With SevenNet-l3i5 (machine-learned potential), we obtain for SnCa3Hf4O12 (Im-3, #204) a polycrystalline shear modulus in the Voigt-Reuss-Hill approximation of 83.29 GPa, a Hill-averaged Young's modulus of 214.3 GPa, a single-crystal elastic constant C11 of 287.1 GPa, a single-crystal elastic constant C12 of 107.1 GPa, a single-crystal elastic constant C44 of 79.10 GPa and a highest zone-center phonon frequency of the computed cell of 739.8 cm^-1. With LDA, we obtain for HfTaN2 (P-6m2, #187) an atomic volume of 10.6 Å^3/atom. Calculations on YInAl6O12 (P1, #1) with PBE yield an atomic volume of 11.1 Å^3/atom. With PBE, we obtain for Al4As2PSb (Pm, #6) a volumetric mass density of 3.501 g/cc, a mean nearest-neighbor separation of 2.467 angstrom, a cell parameter a of 5.785 angstrom, a cell length b of 4.099 angstrom, a cell parameter along the c axis of 8.210 angstrom and an angle β between the conventional lattice vectors a and c of 90.03 °. With r²SCAN+D3(BJ)-ATM, we obtain for a (001) slab of orthorhombic perovskite lanthanum scandium oxide (11.3 Å thick film) a conduction band minimum below the vacuum level of 1.68 eV. With r²SCAN+D3(BJ), we obtain for a (11-20) slab of In3Ga2P3As2 (R3m, #160) (6.1 Å thick film) a valence band maximum below the vacuum level of 5.33 eV. With r²SCAN, we obtain for the (110) surface of antifluorite Li2S (Fm-3m) (4.0 Å film) a γ_surf of 0.54 J m-2. Calculations on SnSi3 (Cm, #8) with PBE yield an average DOS within approximately ±0.4 eV of the Fermi level of 0.067 states/eV per atom. Calculations on a neutral Mg vacancy (site 1 of 2) in Mg3ZnO4 (Cmmm) (32-atom cell, from the pure elements) with PBEsol (remark: doubtful: the cell isn't fully relaxed) yield a defect formation energy of 7.30 eV. Calculations on Sb incorporated on the Be sublattice in beryllium dibromide (C2/c, #15) (1-in-10 replacement) with PBE+D3(BJ) yield a total spin moment per cell of 1 μB and a maximum local spin moment of 0.334 μB. With PBE, we obtain for the (100) surface of GeTiO4 (Cmmm) (9.7 Å film) a γ_surf of 0.58 J m-2. Calculations on a (100) slab of Pt3Ni4 (C2/m, #12) (10.7 Å thick film) with PBE yield a workfunction of 5.21 eV. Calculations on c-elemental silicon with WC yield a polycrystalline shear modulus in the Voigt-Reuss-Hill approximation of 59.72 GPa, a Hill-averaged Young's modulus of 146.9 GPa, a single-crystal elastic constant C11 of 151.0 GPa, a single-crystal elastic constant C12 of 60.58 GPa, a single-crystal elastic constant C44 of 71.94 GPa and a νH of 0.230. Experimentally, Si (Fd-3m) has a shear modulus of 65 GPa, a Young's modulus of 170 GPa (single crystal, bulk value), a C11 of 166 GPa (diamond, ultrasonic wave propagation), a C12 of 63.9 GPa (diamond, single crystal, pure), a C44 of 79.56 GPa (cubic, single crystal) and a Poisson's ratio of 0.28 (diamond cubic, 300 K, (100) orientation). Calculations on a (100) slab of WGeSi (I4mm, #107) (6.5 Å thick film) with PBE (remark: doubtful: it includes the strain energy of another functional's geometry) yield a γ_surf of 2.27 J m-2. Calculations on AgPTe3 (C2/m) with PBE yield an average DOS within approximately ±0.4 eV of the Fermi level of 0.244 states/eV per atom. Calculations on the (110) surface of MgAg (Pm-3m) (6.9 Å film) with LDA (remark: doubtful) yield an average DOS within approximately ±0.2 eV of the Fermi level of 0.340 states/eV per atom.